Relaxed structures from a DFT study of Ag on Ti's site in PbTiO3 (P4mm)

They can include metastable forms and reference structures, such as a clean host or a free molecule. Learned potentials proposed many of the starting structures, and made any amorphous part.

A periodic cell (AgO36Pb12Ti11, net moment 1 μB), relaxed in HSE06:
60
Lattice="7.6846 -3.8423 4.4826 3.8423 7.6846 -4.4826 -3.8423 7.6846 4.4826" pbc="T T T"
Pb 3.828 7.681 -4.427
O 3.853 5.755 -2.857
Ti 5.767 5.764 -2.341
O 1.929 1.916 -0.75
O 2 5.813 -0.665
O 5.726 5.815 -0.618
O 2.004 9.573 -0.624
O 5.581 9.412 -0.107
Pb -0.032 3.849 0.089
Pb 7.697 3.839 0.137
Pb 3.854 3.882 0.109
Pb 0.032 7.674 0.106
Pb 0.006 11.565 0.106
Pb 7.618 7.717 0.156
Pb 3.872 11.467 0.151
Pb 3.913 7.746 0.264
O 1.911 -0.045 1.613
O -0.046 1.934 1.592
O 9.61 3.854 1.633
O 0.012 9.584 1.625
O 5.781 0.001 1.666
O 3.884 1.904 1.666
O 7.688 1.935 1.67
O 5.756 3.845 1.683
O 1.931 3.897 1.651
O 0.015 5.784 1.66
O 3.853 5.794 1.67
O 7.686 5.751 1.729
O 1.95 7.692 1.672
O 1.906 11.53 1.706
O 3.797 9.612 1.836
Ag 1.917 1.923 1.892
O 5.769 7.637 1.855
Ti 5.773 1.919 2.141
Ti 9.638 1.943 2.097
Ti 1.916 5.776 2.15
Ti 9.604 5.763 2.141
Ti 5.766 9.613 2.148
Ti 5.772 5.735 2.204
Ti 1.894 9.628 2.182
O -1.889 5.76 3.85
O 5.787 -1.886 3.853
O 5.772 1.899 3.86
O 5.735 5.68 3.93
O 1.904 5.761 3.866
O 1.857 9.614 3.905
O 5.781 9.636 3.897
Pb 3.842 3.839 4.638
Pb 0.001 7.672 4.587
Pb 3.852 7.717 4.594
O 5.743 3.816 6.099
O 3.825 5.739 6.093
O 5.763 7.699 6.104
O 5.77 0.003 6.159
O 3.847 1.907 6.202
O 1.915 3.846 6.2
O -0.002 5.76 6.181
Ti 5.768 5.764 6.516
Ti 5.782 1.909 6.613
Ti 1.91 5.784 6.613

A periodic cell (AgO36Pb12Ti11, charge -1), relaxed in HSE06 with forces of up to 0.13 eV/Å left:
60
Lattice="7.6846 -3.8423 4.4826 3.8423 7.6846 -4.4826 -3.8423 7.6846 4.4826" pbc="T T T"
Pb 3.81 7.656 -4.415
O 3.848 5.751 -2.856
Ti 5.784 5.728 -2.374
O 1.931 1.926 -0.758
O 1.937 5.736 -0.684
O 1.957 9.597 -0.65
O 5.757 5.772 -0.649
O 5.737 9.578 -0.035
Pb 7.706 3.841 0.107
Pb -0.026 3.853 0.1
Pb 3.841 3.878 0.105
Pb 0.013 7.679 0.118
Pb 3.968 7.808 0.101
Pb 7.57 7.793 0.12
Pb 3.953 11.421 0.103
Pb -0.003 11.547 0.083
O 1.914 -0.05 1.634
O -0.053 1.918 1.621
O 7.683 1.918 1.645
O 9.598 3.842 1.632
O 1.912 3.89 1.639
O 0.019 5.766 1.646
O 0.004 9.603 1.604
O 5.77 0.011 1.655
O 3.882 1.916 1.658
O 5.768 3.835 1.662
O 3.848 5.747 1.695
O 7.675 5.749 1.695
O 1.904 7.689 1.699
O 1.907 11.521 1.686
O 5.759 7.63 1.778
O 3.786 9.601 1.768
Ag 1.912 1.92 1.902
Ti 5.779 1.924 2.118
Ti 9.623 1.921 2.082
Ti 1.941 5.799 2.135
Ti 9.57 5.778 2.112
Ti 5.763 9.607 2.06
Ti 5.755 5.733 2.178
Ti 1.89 9.612 2.153
O 5.765 1.908 3.84
O 5.759 9.619 3.843
O 5.779 -1.886 3.873
O 1.909 5.747 3.855
O 5.765 5.718 3.9
O -1.868 5.774 3.874
O 1.866 9.62 3.879
Pb 3.747 3.744 4.597
Pb 0.001 7.659 4.587
Pb 3.864 7.7 4.572
O 5.776 3.815 6.12
O 3.822 5.764 6.119
O 5.761 7.693 6.071
O 5.769 0.01 6.161
O 3.886 1.919 6.248
O 1.915 3.884 6.241
O 0.009 5.766 6.168
Ti 5.746 5.744 6.504
Ti 5.797 1.914 6.633
Ti 1.921 5.795 6.63

A periodic cell (AgO36Pb12Ti11, charge -2, net moment 1 μB), relaxed in HSE06:
60
Lattice="7.6846 -3.8423 4.4826 3.8423 7.6846 -4.4826 -3.8423 7.6846 4.4826" pbc="T T T"
Pb 3.842 7.691 -4.376
O 3.831 5.723 -2.856
Ti 5.78 5.722 -2.374
O 1.934 1.931 -0.737
O 1.924 5.764 -0.702
O 5.763 5.784 -0.644
O 1.959 9.595 -0.643
O 5.749 9.578 -0.025
Pb 0.007 3.831 0.13
Pb 3.818 3.845 0.142
Pb 7.698 3.844 0.091
Pb 0.008 7.669 0.108
Pb 3.962 7.788 0.118
Pb 7.589 7.777 0.131
Pb 3.941 11.439 0.117
Pb -0.005 11.55 0.075
O 1.911 -0.15 1.583
O -0.151 1.917 1.573
O 3.981 1.921 1.611
O 7.689 1.905 1.611
O 9.571 3.832 1.631
O 1.917 3.997 1.589
O -0.006 9.6 1.607
O 1.908 11.504 1.643
O 5.79 -0.005 1.661
O 5.797 3.847 1.674
O 0.005 5.796 1.657
O 3.865 5.779 1.7
O 7.665 5.761 1.663
O 1.91 7.701 1.654
O 5.775 7.639 1.78
O 3.796 9.601 1.758
Ag 1.909 1.923 2.096
Ti 5.79 1.922 2.126
Ti 9.613 1.92 2.068
Ti 1.94 5.806 2.138
Ti 9.566 5.779 2.11
Ti 1.896 9.609 2.127
Ti 5.768 9.61 2.068
Ti 5.761 5.738 2.172
O 1.892 9.614 3.848
O 5.749 9.601 3.847
O 5.745 -1.882 3.861
O 5.758 1.919 3.858
O -1.87 5.739 3.864
O 1.917 5.737 3.866
O 5.771 5.717 3.897
Pb 3.757 3.751 4.613
Pb -0.025 7.694 4.622
Pb 3.85 7.697 4.564
O 5.766 3.827 6.123
O 3.829 5.752 6.121
O 5.748 7.678 6.072
O 5.746 0.024 6.161
O 3.881 1.931 6.248
O 1.923 3.876 6.24
O 0.018 5.735 6.162
Ti 5.747 5.747 6.517
Ti 5.793 1.915 6.628
Ti 1.918 5.789 6.624

A periodic cell (AgO36Pb12Ti11, charge -3), relaxed in HSE06 with forces of up to 0.17 eV/Å left:
60
Lattice="7.6846 -3.8423 4.4826 3.8423 7.6846 -4.4826 -3.8423 7.6846 4.4826" pbc="T T T"
O 3.83 5.71 -2.869
Ti 5.777 5.738 -2.399
O 1.952 1.947 -0.732
O 1.93 5.835 -0.744
O 5.784 5.845 -0.661
O 2.005 9.587 -0.656
Pb 0.047 0.055 0.118
Pb 0.052 3.804 0.132
Pb 7.682 3.854 0.087
Pb 0.01 7.649 0.106
O 5.802 9.595 0.147
Pb 3.929 11.46 0.143
Pb -0.004 11.558 0.075
Pb 3.781 3.804 0.152
Pb 3.945 7.748 0.153
Pb 7.602 7.753 0.162
O 1.912 -0.199 1.485
O -0.204 1.926 1.466
O 4.029 1.935 1.528
O 1.922 4.06 1.494
O 7.678 1.905 1.607
O 9.554 3.839 1.603
O 1.921 7.699 1.632
O -0.004 9.593 1.605
O 1.916 11.495 1.631
O 5.79 -0.005 1.668
O 5.809 3.86 1.686
O 0.005 5.812 1.659
O 3.877 5.803 1.708
O 7.656 5.772 1.672
O 3.799 9.591 1.798
O 5.782 7.632 1.854
Ti 9.611 1.938 2.026
Ti 5.774 1.928 2.127
Ti 1.939 5.791 2.133
Ti 9.579 5.775 2.088
Ti 1.906 9.607 2.118
Ti 5.773 9.611 2.132
Ti 5.758 5.734 2.203
Ag 1.883 1.922 2.471
O 1.918 9.607 3.834
O 5.657 -1.838 3.871
O 5.703 1.944 3.868
O -1.825 5.654 3.877
O 1.931 5.676 3.868
O 5.757 5.691 3.932
O 5.72 9.573 3.926
Pb -0.058 7.749 4.636
Pb 3.842 7.704 4.579
Pb 3.757 3.742 4.664
O 0.022 5.717 6.146
O 5.744 7.67 6.08
O 5.736 0.028 6.154
O 5.768 3.826 6.159
O 3.827 5.748 6.162
O 1.922 3.881 6.334
O 3.893 1.937 6.355
Ti 5.75 5.749 6.515
Ti 5.8 1.896 6.647
Ti 1.897 5.797 6.641

A periodic cell (AgO36Pb12Ti11, charge -1, net moment 2 μB), relaxed in HSE06 with forces of up to 0.12 eV/Å left:
60
Lattice="7.6846 -3.8423 4.4826 3.8423 7.6846 -4.4826 -3.8423 7.6846 4.4826" pbc="T T T"
Pb 3.837 7.687 -4.351
O 3.828 5.722 -2.82
Ti 5.772 5.718 -2.356
O 1.923 1.922 -0.675
O 1.924 5.778 -0.655
O 5.771 5.764 -0.63
O 1.925 9.604 -0.628
Pb -0.008 3.845 0.138
Pb 3.836 3.848 0.141
Pb 7.682 3.851 0.116
Pb -0.005 7.677 0.118
Pb 3.901 7.732 0.098
Pb 7.638 7.737 0.102
Pb -0.003 11.524 0.113
Pb 3.897 11.484 0.099
O 1.918 -0.138 1.6
O -0.138 1.919 1.6
O 3.98 1.918 1.611
O 7.691 1.905 1.639
O 1.922 3.982 1.608
O 1.922 11.504 1.646
O 5.79 -0.016 1.679
O 9.567 3.829 1.66
O 5.796 3.857 1.687
O -0.008 5.799 1.677
O 3.863 5.798 1.687
O 7.668 5.777 1.654
O 1.923 7.702 1.65
O 5.774 7.685 1.701
O -0.004 9.599 1.651
O 3.84 9.601 1.692
Ag 1.919 1.92 2.032
Ti 5.8 1.921 2.141
Ti 9.612 1.919 2.113
Ti 1.929 5.807 2.14
Ti 5.759 5.76 2.146
Ti 9.561 5.772 2.129
Ti 1.917 9.605 2.121
Ti 5.763 9.606 2.138
O 1.934 9.61 3.839
O 5.749 -1.919 3.852
O 5.773 1.924 3.868
O -1.909 5.741 3.853
O 1.924 5.762 3.866
O 5.776 5.76 3.87
O 5.764 9.603 3.861
O 1.926 1.905 4.168
Pb 3.799 3.795 4.594
Pb -0.005 7.678 4.62
Pb 3.838 7.671 4.602
O 5.753 3.839 6.136
O 3.835 5.743 6.136
O 5.745 7.674 6.122
O 5.735 0.02 6.156
O 3.844 1.931 6.18
O 1.925 3.839 6.177
O 0.015 5.723 6.153
Ti 5.77 1.918 6.618
Ti 1.917 5.766 6.616
Ti 5.752 5.753 6.574

A periodic cell (AgO36Pb12Ti11, charge +1, net moment 2 μB), relaxed in HSE06:
60
Lattice="7.6846 -3.8423 4.4826 3.8423 7.6846 -4.4826 -3.8423 7.6846 4.4826" pbc="T T T"
Pb 3.834 7.702 -4.296
O 3.816 5.709 -2.813
Ti 5.762 5.718 -2.359
O 1.924 1.909 -0.644
O 5.781 5.747 -0.638
O 1.939 5.839 -0.647
O 1.902 9.567 -0.584
Pb 3.834 3.818 -0.004
Pb 7.663 3.845 0.112
Pb -0.007 7.634 0.126
Pb 3.81 7.635 0.097
Pb 0.032 11.547 0.143
Pb 3.933 11.498 0.117
Pb -0.039 3.801 0.168
Pb 7.626 7.711 0.185
O 3.973 1.896 1.476
O 1.913 3.972 1.478
O 3.85 5.774 1.539
O 1.947 -0.125 1.625
O -0.134 1.956 1.65
O 5.742 3.84 1.584
O 3.879 9.62 1.646
O 1.893 11.484 1.641
O 7.645 1.922 1.73
O 9.57 3.836 1.686
O 1.969 7.66 1.651
O -0.028 9.542 1.666
O 5.778 -0.026 1.754
O 7.612 5.742 1.77
O -0.021 5.795 1.758
O 5.745 7.669 1.776
Ti 9.573 1.935 2.119
Ag 1.96 1.958 2.063
Ti 1.97 5.736 2.123
Ti 5.681 5.675 2.138
Ti 1.947 9.579 2.087
Ti 5.735 1.969 2.16
Ti 9.534 5.74 2.177
Ti 5.735 9.561 2.236
O 2.173 5.53 3.841
O 1.981 9.574 3.798
O 5.688 -1.897 3.926
O 5.515 2.159 3.879
O 5.388 5.393 3.855
O -1.926 5.689 3.921
O 5.694 9.581 3.952
O 2.474 2.463 4.051
Pb -0.02 7.673 4.627
Pb 3.789 7.687 4.63
Pb 3.858 3.86 4.892
O 5.665 3.815 6.14
O 3.816 5.677 6.14
O 5.682 0.018 6.181
O 1.969 3.834 6.238
O 0.026 5.678 6.15
O 5.71 7.65 6.17
O 3.823 1.95 6.259
Ti 5.788 5.787 6.616
Ti 5.776 1.864 6.688
Ti 1.863 5.785 6.691

A periodic cell (AgO36Pb12Ti11, net moment 3 μB), relaxed in HSE06 with forces of up to 0.11 eV/Å left:
60
Lattice="7.6846 -3.8423 4.4826 3.8423 7.6846 -4.4826 -3.8423 7.6846 4.4826" pbc="T T T"
Pb 3.848 7.699 -4.391
O 3.839 5.726 -2.839
Ti 5.755 5.754 -2.334
O 1.924 1.922 -0.664
O 5.712 5.841 -0.605
O 2.012 5.87 -0.642
O 2.004 9.551 -0.61
O 5.475 9.294 -0.376
Pb -0.004 3.843 0.137
Pb 3.839 3.849 0.146
Pb 7.687 3.846 0.141
Pb 0.004 7.68 0.11
Pb 7.665 7.691 0.128
Pb -0.001 11.542 0.132
Pb 3.849 11.511 0.127
Pb 3.888 7.714 0.265
O 1.913 -0.13 1.57
O -0.126 1.925 1.561
O 3.972 1.914 1.637
O 9.579 3.842 1.642
O 1.938 3.981 1.633
O 1.966 7.709 1.637
O 5.801 -0.013 1.694
O 7.701 1.926 1.672
O 5.783 3.867 1.701
O 0 5.818 1.686
O 3.867 5.841 1.661
O 7.679 5.783 1.69
O 0.005 9.586 1.669
O 3.842 9.589 1.738
O 1.927 11.515 1.674
O 5.765 7.686 1.754
Ag 1.909 1.908 2.042
Ti 9.638 1.948 2.121
Ti 9.598 5.755 2.145
Ti 5.797 1.919 2.164
Ti 1.905 5.795 2.155
Ti 5.78 5.751 2.175
Ti 1.909 9.626 2.15
Ti 5.778 9.618 2.181
O 5.752 -1.908 3.848
O -1.914 5.731 3.843
O 5.785 1.921 3.889
O 5.757 5.732 3.897
O 1.921 5.779 3.877
O 1.925 9.611 3.865
O 5.783 9.619 3.901
Pb 3.852 3.851 4.638
Pb 0.003 7.694 4.621
Pb 3.842 7.691 4.623
O 5.734 3.839 6.125
O 3.838 5.729 6.127
O 5.749 0.013 6.168
O 3.828 1.919 6.163
O 1.918 3.824 6.163
O 0.003 5.731 6.178
O 5.754 7.684 6.158
Ti 5.767 1.912 6.611
Ti 1.907 5.77 6.614
Ti 5.767 5.767 6.587

A periodic cell (AgO36Pb12Ti11, charge +3), relaxed in HSE06 with forces of up to 0.16 eV/Å left:
60
Lattice="7.6846 -3.8423 4.4826 3.8423 7.6846 -4.4826 -3.8423 7.6846 4.4826" pbc="T T T"
Pb 3.79 7.702 -4.362
O 3.835 5.714 -3.083
Ti 5.685 5.643 -2.48
O 2.401 2.36 -0.813
O 5.322 5.302 -0.773
O 2.304 5.454 -0.791
O 1.975 9.518 -0.617
Pb -0.029 3.843 0.131
Pb 7.636 3.851 0.139
Pb -0.004 7.621 0.077
Pb 3.829 7.622 0.117
Pb 3.874 3.842 0.182
O -0.003 9.554 1.394
O 1.884 11.494 1.432
O 3.889 1.973 1.504
O 2.022 3.882 1.482
O 3.84 5.711 1.536
O -0.034 1.981 1.643
O 5.663 3.823 1.598
O 1.923 -0.072 1.74
O 9.647 3.805 1.694
O 0.049 5.733 1.716
O 1.977 7.657 1.689
O 3.842 9.65 1.708
O 5.709 0.02 1.763
O 7.649 1.933 1.793
O 5.708 7.657 1.826
Ag 1.938 1.93 1.893
O 7.606 5.68 1.869
Ti 9.658 1.868 1.993
Ti 1.888 9.671 1.997
Ti 5.773 1.926 2.218
Ti -1.858 5.713 2.249
Ti 5.708 5.711 2.217
Ti 9.565 5.725 2.157
Ti 1.953 5.776 2.163
Ti 5.706 9.61 2.254
O 1.593 9.948 3.696
O 5.61 1.997 3.936
O 5.427 5.462 3.922
O 2.077 5.624 3.877
O 5.675 -1.837 4.03
O -1.779 5.754 3.962
O 5.626 9.633 3.972
O 2.538 2.48 4.277
Pb 7.739 7.715 4.341
Pb 0.189 3.792 4.577
Pb -0.008 7.666 4.643
Pb 3.758 7.654 4.605
Pb 3.803 0.24 4.696
Pb 3.811 3.872 5.07
O 5.735 7.662 5.895
O 5.717 0.012 6.232
O 5.714 3.839 6.163
O 3.83 5.739 6.195
O -0.031 5.698 6.27
O 1.946 3.908 6.443
O 3.876 1.912 6.486
Ti 5.899 5.887 6.48
Ti 1.8 5.81 6.796

A periodic cell (AgO36Pb12Ti11, charge +3), relaxed in DD-RSH-CAM with forces of up to 0.18 eV/Å left:
60
Lattice="7.6846 -3.8423 4.4826 3.8423 7.6846 -4.4826 -3.8423 7.6846 4.4826" pbc="T T T"
O 3.848 5.745 -2.877
Ti 5.731 5.739 -2.392
O 2.081 1.888 -0.696
O 5.707 5.689 -0.682
O 2.036 5.806 -0.681
O 1.963 9.567 -0.654
Pb 3.805 3.955 -0.028
Pb 7.614 3.847 0.118
Pb 11.46 3.812 0.056
Pb 0.026 7.63 0.119
Pb 3.785 7.656 0.149
Pb 0.046 11.524 0.099
Pb 3.823 11.48 0.129
Pb 7.638 7.644 0.221
O -0.133 1.895 1.47
O 1.823 3.921 1.548
O 1.947 -0.05 1.592
O 9.572 3.829 1.641
O 3.83 5.735 1.551
O 0.007 9.557 1.613
O 1.904 11.506 1.597
O 5.609 0.074 1.71
O 7.683 1.889 1.739
O 5.686 3.768 1.666
O -0.005 5.841 1.749
O 1.992 7.661 1.685
O 3.884 9.647 1.695
O 7.59 5.706 1.78
O 5.716 7.646 1.839
Ag 1.768 1.944 1.88
Ti 9.637 1.941 2.081
Ti 1.942 5.716 2.136
Ti 9.526 5.719 2.131
Ti 1.933 9.583 2.124
Ti 5.888 1.927 2.235
Ti 5.654 5.662 2.173
Ti 5.751 9.542 2.253
O 3.631 2.125 2.469
O 5.581 -1.889 3.846
O 3.248 2.41 3.757
O -1.875 5.758 3.825
O 1.878 9.604 3.819
O 5.927 1.919 3.937
O 5.363 5.479 3.888
O 2.175 5.569 3.853
O 5.71 9.62 3.957
Pb -0.136 7.551 4.468
Pb 7.619 0.024 4.553
Pb 3.796 7.738 4.596
Pb 3.821 4.085 4.945
O 1.997 3.848 6.11
O 5.637 3.857 6.088
O -0.021 5.694 6.067
O 5.782 7.681 6.134
O 5.712 -0.008 6.153
O 3.783 5.83 6.208
O 3.804 1.933 6.263
Ti 5.749 1.869 6.585
Ti 5.845 5.83 6.587
Ti 1.798 5.855 6.632

A periodic cell (AgO36Pb12Ti11, charge +1), relaxed in DD-RSH-CAM with forces of up to 0.12 eV/Å left:
60
Lattice="7.6846 -3.8423 4.4826 3.8423 7.6846 -4.4826 -3.8423 7.6846 4.4826" pbc="T T T"
Pb 3.804 7.678 -4.334
O 3.826 5.733 -2.852
Ti 5.769 5.719 -2.385
O 1.941 1.915 -0.747
O 5.755 5.736 -0.68
O 1.947 5.797 -0.687
O 1.913 9.559 -0.615
Pb 3.846 3.83 -0.003
Pb -0.059 3.829 0.149
Pb 7.655 3.855 0.13
Pb 0.001 7.622 0.113
Pb 3.82 7.627 0.137
Pb 0.054 11.561 0.124
Pb 7.604 7.799 0.217
O 3.89 1.888 1.524
O 1.904 3.892 1.525
O 1.93 -0.05 1.631
O 5.72 3.829 1.595
O 3.836 5.749 1.553
O 1.962 7.649 1.644
O -0.02 9.536 1.612
O 5.773 -0.008 1.725
O -0.055 1.944 1.652
O 7.641 1.934 1.716
O 9.594 3.843 1.668
O -0.009 5.782 1.726
O 3.868 9.609 1.657
O 1.886 11.497 1.658
O 7.62 5.728 1.801
O 5.728 7.66 1.776
Ag 1.928 1.928 1.875
Ti 9.574 1.926 2.088
Ti 5.724 1.952 2.147
Ti 1.955 5.722 2.112
Ti 1.945 9.587 2.074
Ti -1.899 5.693 2.243
Ti 5.681 5.676 2.159
Ti 9.53 5.743 2.165
Ti 5.748 9.583 2.237
O 2.083 5.575 3.817
O 1.943 9.578 3.778
O 5.568 2.056 3.853
O 5.413 5.422 3.859
O -1.86 5.719 3.95
O 5.672 9.578 3.948
O 5.712 -1.836 3.956
O 2.49 2.483 4.258
Pb 0.189 3.788 4.623
Pb 0.01 7.659 4.611
Pb 3.785 7.7 4.612
Pb 3.822 3.833 4.954
O 5.651 3.788 6.101
O 3.795 5.663 6.104
O 5.714 7.658 6.119
O 5.73 0.005 6.205
O 0.017 5.735 6.173
O 3.859 1.896 6.424
O 1.917 3.876 6.4
Ti 5.794 5.791 6.539
Ti 1.849 5.798 6.729

A periodic cell (AgO36Pb12Ti11, charge -1), relaxed in DD-RSH-CAM with forces of up to 0.16 eV/Å left:
60
Lattice="7.6846 -3.8423 4.4826 3.8423 7.6846 -4.4826 -3.8423 7.6846 4.4826" pbc="T T T"
Pb 3.804 7.651 -4.403
O 3.847 5.753 -2.858
Ti 5.784 5.726 -2.375
O 1.928 1.926 -0.771
O 1.935 5.731 -0.7
O 5.754 5.771 -0.664
O 1.956 9.596 -0.666
O 5.736 9.571 -0.002
Pb 7.706 3.84 0.114
Pb -0.03 3.855 0.113
Pb 3.844 3.884 0.12
Pb 0.016 7.677 0.131
Pb 3.965 7.809 0.121
Pb 7.573 7.788 0.136
Pb 3.952 11.419 0.127
Pb -0.003 11.55 0.096
O 1.913 -0.05 1.63
O -0.051 1.917 1.62
O 7.683 1.92 1.642
O 9.598 3.842 1.628
O 1.912 3.89 1.64
O 0.018 5.764 1.649
O 0.002 9.603 1.603
O 5.771 0.011 1.653
O 3.882 1.917 1.654
O 5.77 3.835 1.664
O 3.848 5.743 1.703
O 7.676 5.744 1.697
O 1.899 7.688 1.703
O 1.902 11.522 1.684
O 5.762 7.625 1.773
O 3.781 9.601 1.761
Ag 1.913 1.919 1.893
Ti 5.78 1.922 2.112
Ti 9.621 1.919 2.082
Ti 1.941 5.801 2.135
Ti 9.57 5.778 2.109
Ti 5.762 9.61 2.056
Ti 5.756 5.733 2.179
Ti 1.889 9.612 2.153
O 5.767 1.907 3.824
O 1.907 5.748 3.844
O 5.763 9.621 3.83
O 5.782 -1.89 3.859
O 5.768 5.722 3.89
O -1.872 5.777 3.861
O 1.865 9.622 3.866
Pb 3.752 3.751 4.619
Pb 0.003 7.655 4.603
Pb 3.864 7.704 4.582
O 5.779 3.816 6.118
O 3.823 5.77 6.115
O 5.761 7.692 6.067
O 5.772 0.009 6.162
O 3.89 1.918 6.237
O 1.918 3.89 6.231
O 0.009 5.77 6.166
Ti 5.746 5.744 6.506
Ti 5.796 1.915 6.634
Ti 1.922 5.795 6.63

A periodic cell (AgO36Pb12Ti11, charge -2, net moment 1 μB), relaxed in DD-RSH-CAM with forces of up to 0.11 eV/Å left:
60
Lattice="7.6846 -3.8423 4.4826 3.8423 7.6846 -4.4826 -3.8423 7.6846 4.4826" pbc="T T T"
Pb 3.842 7.692 -4.357
O 3.83 5.721 -2.856
Ti 5.779 5.716 -2.377
O 1.932 1.931 -0.749
O 1.921 5.763 -0.72
O 5.765 5.78 -0.66
O 1.953 9.595 -0.658
O 5.748 9.576 -0.015
Pb 0.004 3.833 0.149
Pb 7.697 3.845 0.106
Pb 0.006 7.67 0.124
Pb 3.966 7.791 0.134
Pb 7.589 7.779 0.147
Pb 3.943 11.439 0.133
Pb -0.006 11.549 0.089
Pb 3.82 3.847 0.161
O 1.913 -0.159 1.584
O -0.159 1.919 1.577
O 3.992 1.921 1.611
O 7.69 1.905 1.607
O 9.57 3.831 1.63
O 1.918 4.007 1.591
O -0.006 9.6 1.611
O 1.907 11.502 1.641
O 5.792 -0.006 1.666
O 5.799 3.848 1.68
O 0.003 5.799 1.663
O 3.867 5.779 1.705
O 7.663 5.761 1.663
O 1.909 7.703 1.654
O 3.794 9.601 1.749
O 5.776 7.637 1.772
Ag 1.911 1.923 2.084
Ti 5.795 1.921 2.126
Ti 9.611 1.919 2.063
Ti 1.94 5.811 2.138
Ti 9.561 5.779 2.109
Ti 1.897 9.609 2.125
Ti 5.766 9.609 2.055
Ti 5.762 5.739 2.173
O 5.747 -1.886 3.846
O 5.763 1.92 3.844
O -1.874 5.74 3.849
O 1.894 9.614 3.832
O 5.747 9.599 3.822
O 1.92 5.74 3.853
O 5.774 5.72 3.886
Pb 3.757 3.751 4.631
Pb -0.023 7.693 4.64
Pb 3.848 7.695 4.579
O 5.766 3.829 6.125
O 3.831 5.752 6.123
O 5.747 7.677 6.071
O 5.745 0.025 6.163
O 3.882 1.931 6.239
O 1.924 3.877 6.231
O 0.02 5.735 6.162
Ti 5.747 5.748 6.517
Ti 5.79 1.916 6.626
Ti 1.92 5.787 6.623

A periodic cell (AgO36Pb12Ti11, charge -3), relaxed in DD-RSH-CAM with forces of up to 0.24 eV/Å left:
60
Lattice="7.6846 -3.8423 4.4826 3.8423 7.6846 -4.4826 -3.8423 7.6846 4.4826" pbc="T T T"
Pb 3.892 7.747 -4.35
O 3.825 5.709 -2.869
Ti 5.776 5.733 -2.4
O 1.923 5.829 -0.76
O 1.95 1.949 -0.74
O 5.779 5.835 -0.676
O 1.992 9.584 -0.666
Pb 7.685 3.851 0.095
Pb 0.004 7.65 0.128
O 5.804 9.589 0.134
Pb -0.012 11.56 0.084
Pb 0.053 3.796 0.157
Pb 3.782 3.796 0.173
Pb 3.943 7.748 0.182
Pb 7.606 7.749 0.182
Pb 3.923 11.465 0.165
O 1.913 -0.208 1.489
O -0.212 1.923 1.478
O 4.042 1.935 1.53
O 1.925 4.073 1.497
O 7.677 1.904 1.604
O 9.552 3.835 1.604
O 1.919 7.697 1.634
O -0.006 9.596 1.609
O 1.913 11.495 1.628
O 5.794 -0.009 1.675
O 5.816 3.864 1.694
O 0.001 5.812 1.668
O 3.88 5.803 1.713
O 7.657 5.77 1.671
O 5.785 7.627 1.836
O 3.794 9.592 1.778
Ti 9.608 1.936 2.024
Ti 5.781 1.927 2.127
Ti 1.938 5.797 2.141
Ti 9.573 5.775 2.092
Ti 1.905 9.606 2.112
Ti 5.772 9.611 2.105
Ti 5.759 5.735 2.204
Ag 1.89 1.926 2.453
O 1.92 9.609 3.813
O 5.661 -1.846 3.859
O 5.715 1.942 3.857
O -1.832 5.658 3.867
O 1.927 5.683 3.862
O 5.764 5.698 3.923
O 5.721 9.571 3.898
Pb 3.841 7.707 4.588
Pb 3.761 3.747 4.685
Pb -0.056 7.755 4.655
O 0.025 5.715 6.145
O 5.74 7.668 6.077
O 5.734 0.032 6.158
O 5.766 3.83 6.158
O 3.831 5.75 6.16
O 3.896 1.94 6.338
O 1.924 3.885 6.314
Ti 5.751 5.75 6.519
Ti 5.798 1.899 6.65
Ti 1.901 5.796 6.641

A periodic cell (AgO36Pb12Ti11, charge -1, net moment 2 μB), relaxed in DD-RSH-CAM with forces of up to 0.15 eV/Å left:
60
Lattice="7.6846 -3.8423 4.4826 3.8423 7.6846 -4.4826 -3.8423 7.6846 4.4826" pbc="T T T"
Pb 3.845 7.687 -4.341
O 3.828 5.721 -2.831
Ti 5.749 5.741 -2.359
O 1.938 1.925 -0.734
O 1.927 5.783 -0.688
O 5.766 5.764 -0.644
O 1.907 9.604 -0.642
Pb 0.024 3.837 0.147
Pb 7.681 3.821 0.113
Pb 0.002 7.671 0.113
Pb -0.018 11.542 0.09
Pb 3.833 3.824 0.169
Pb 3.884 7.67 0.159
Pb 7.696 7.661 0.182
Pb 3.836 11.568 0.166
O 1.917 -0.156 1.588
O -0.16 1.923 1.587
O 3.999 1.924 1.609
O 7.69 1.903 1.63
O 1.923 3.998 1.606
O 7.667 5.785 1.634
O 1.924 7.697 1.633
O 0.005 9.605 1.618
O 1.936 11.513 1.604
O 5.785 -0.01 1.669
O 9.563 3.829 1.651
O 5.801 3.853 1.694
O -0.009 5.794 1.667
O 3.86 5.795 1.689
O 3.831 9.605 1.69
O 5.769 7.656 1.76
Ag 1.91 1.921 2.032
Ti 9.607 1.915 2.092
Ti 1.914 5.793 2.145
Ti 9.578 5.752 2.128
Ti 1.918 9.604 2.093
Ti 5.767 9.61 2.112
Ti 5.794 1.916 2.151
Ti 5.761 5.755 2.156
O 5.706 -1.869 3.835
O -1.876 5.712 3.829
O 1.929 9.618 3.798
O 5.756 9.612 3.848
O 5.769 1.907 3.868
O 5.775 5.734 3.872
O 1.908 5.772 3.858
O 1.972 1.884 4.383
Pb 3.824 3.82 4.637
Pb -0.014 7.714 4.632
Pb 3.839 7.695 4.595
O 5.715 0.016 6.128
O 5.758 3.836 6.122
O 0.008 5.717 6.125
O 3.834 5.752 6.133
O 5.746 7.681 6.098
O 3.859 1.939 6.215
O 1.922 3.866 6.211
Ti 5.766 5.763 6.538
Ti 5.774 1.922 6.604
Ti 1.922 5.776 6.606
